Computed values

rock-salt AgCl in Fm-3m, on the lattice of NaCl by GW (G0W0@LDA) => calculated energy gap 2.43 eV [expt.: unstrained AgCl (Fm-3m): band gap = 3.2 eV (indirect)]
orthorhombic Cs$_{2}$PbZnBr$_{6}$ in Pmm2, no. 25 by HSE06@PBE => calculated energy gap 2.43 eV
hexagonal Li$_{2}$SO in P6$_{3}$mc, no. 186 by DFT (r2SCAN) => calculated energy gap 0.31 eV
monoclinic YSc$_{3}$In$_{2}$N$_{6}$ in Cm, no. 8 by DFT-PBE => calculated energy gap 0.98 eV
SiSn in R-3m by GW (G0W0@PBE) => calculated energy gap 0.81 eV
cubic ZnS, under uniaxial strain of +0.8% in the [001] direction by SCAN => calculated energy gap 2.48 eV [expt.: unstrained ZnS (sphalerite, F-43m): band gap = 3.6 eV (at Γ)]
orthorhombic Ta$_{2}$O$_{5}$ in Pbam, no. 55 by DFT-PBEsol => calculated energy gap 2.94 eV [expt.: Ta2O5 (phase not stated): band gap = 4.0 eV]
orthorhombic NaNO$_{2}$ in Imm2, no. 44, (100) biaxial strain, ε = -1.2% by GW (G0W0@PBE) => calculated energy gap 6.55 eV [expt.: unstrained NaNO2 (Imm2): optical gap = 3.14 eV (293.15 K, optical absorption edge)]
orthorhombic BaSrTi$_{2}$O$_{6}$ in Amm2, no. 38 by hybrid DFT (HSE06) => calculated energy gap 3.46 eV [expt.: Ba0.5Sr0.5TiO3 (alloy, Pm-3m): optical gap = 3.96 eV (film)]
trigonal ordered GaSe$_{0.75}$S$_{0.25}$ in P3m1, no. 156 by r2SCAN+D3(BJ) => calculated energy gap 1.56 eV
SiPBr in Ima2, +2% uniaxial strain along [001] by r2SCAN+D3(BJ) => calculated energy gap 1.17 eV
Tl2PbSe3 in C2/m by hybrid DFT (HSE06) => calculated energy gap 0.00 eV
SiO2 in P6222 by WC => calculated energy gap 5.77 eV [expt.: SiO2 (phase not stated): band gap = 9.0 eV (300 K)]
Mg3Zn5O8 in P3m1, P3m1 order with 12% unlike pairs by DFT (r2SCAN) => calculated energy gap 1.62 eV
marcasite-type OsP2 in Pnnm, -2% uniaxial strain along [100] by hybrid DFT (HSE06) => calculated energy gap 1.47 eV [expt.: unstrained OsP2 (Pnnm): band gap = 1.2 eV (powder, 300 K, optical reflectance)]
GeS2 in P42/nmc by DFT (r2SCAN) => calculated energy gap 1.45 eV [expt.: GeS2 (amorphous): optical gap = 3.2 eV (298 K, approximate)]
rock salt NaF, sheared by +3% between the [001] and [110] axes by GW (G0W0@PBE) => calculated energy gap 10.24 eV [expt.: unstrained NaF (Fm-3m): band gap = 12.0 eV (298 K, approximate value)]
CuPt-ordered Ga2PAs in R3m by GW (G0W0@PBE) => calculated energy gap 1.84 eV [expt.: GaP0.5As0.5 (alloy, F-43m): band gap = 2.05 eV]
Li8S in Immm, on the lattice of Ag8S by TPSS => calculated energy gap 0.00 eV
Ga3Al3As2Sb4 in Cm, -2.4% biaxial strain in the (100) plane by HSE06@PBE => calculated energy gap 0.76 eV
rhombohedral RuCo$_{3}$Si$_{8}$ in R$\bar{3}$m, no. 166, under uniaxial strain of +2.4% in the [1$\bar{1}$00] direction by DFT-PBE => calculated energy gap 0.00 eV
TaNb2WO8 in P-1, -3% uniaxial strain along [010] by DFT-PBEsol => calculated energy gap 0.00 eV
orthorhombic SrTiO$_{3}$ in Amm2, no. 38, under uniaxial strain of -1.5% in the [001] direction by DFT (r2SCAN) (remark: doubtful) => calculated energy gap 2.19 eV [expt.: unstrained SrTiO3 (perovskite): band gap = 3.2 eV (approximate value)]
monoclinic Mg$_{2}$GeSiN$_{4}$ in Pc, no. 7 by HSE06@PBE => calculated energy gap 4.58 eV
Ga3Al5As8 in P3m1, -2.4% biaxial strain in the (11-20) plane by PBE0@PBE => calculated energy gap 2.12 eV
ZrSnSe$_{4}$, two-dimensional structure, both in-plane lattice constants changed by +1.2% by RPBE => calculated energy gap 0.00 eV
rhombohedral K$_{2}$CdSe$_{2}$O$_{6}$ in R$\bar{3}$m, no. 166, (0001) biaxial strain, ε = +1% by HSE06@PBE => calculated energy gap 4.90 eV [expt.: unstrained K2CdSe2O6 (R-3m): band gap = 4.77 eV (powder, UV-vis diffuse reflectance)]
monoclinic PtPd$_{4}$CoSi$_{3}$ in Pm, no. 6, sheared by +6.75% between the [001] and [010] axes by DFT-PBEsol => calculated energy gap 0.00 eV
ZrCl4 in P2/c, at 8 GPa by HSE06@PBE => calculated energy gap 4.40 eV
Be3ZnS3Se in R3m by r2SCANh => calculated energy gap 2.45 eV
Ti2NbVSi4 in Pmmm by revTPSS => calculated energy gap 0.00 eV
ScGe2SbTe5 in P3m1, +3% biaxial strain in the (0001) plane by HSEsol => calculated energy gap 0.55 eV